Simulation summary

Calculations on VSeCl (space group P2_1/m, #11) with r²SCAN+D3(BJ) (remark: doubtful: it relaxed to a cell whose proportions differ from the given one's by over 8%) yield a volume of 21.5 Å³ per atom.
With DFT-PBEsol, we obtain for Ag2BiAsO6 (space group C2, #5) (+2.4% uniaxial strain parallel to [100]) a volume of 13.6 Å³ per atom.
Calculations on Li3NbO4 (space group I4/mmm, #139) (+1.5% biaxial strain parallel to (110)) with TM yield a volume of 9.0 Å³ per atom. Experimentally, unstrained Li3NbO4 (C2/m) has a volume of 9.48 Å³/atom (300 K, diffraction).
With DFT (LDA), we obtain for BaAgCu (space group P-6m2, #187) a volume of 24.7 Å³ per atom.